| formula | symmetry | expt. | functional | result |
|---|---|---|---|---|
| Pd-Cu compound PdCu4 | No. 84 | - | DFT-r2SCAN | modulus of rigidity (G) 52 GPa; modulus of elasticity 142 GPa |
| cubic antiperovskite Ba3SnO | - | volume 32.34 Å³/atom (diffraction) | r2SCAN+rVV10 | average volume per atom 32.1 Å³/atom |
| Zr-Co-Tl compound Zr3Co3Tl | No. 63 | - | DFT-PBEsol | ρ 9.38 g/cm3; total DOS at the Fermi energy 0.72 per eV per atom |
| MgPt3Ga3 | R3m | - | DFT-r2SCAN | magnetization M 0.00 Bohr magnetons per atom |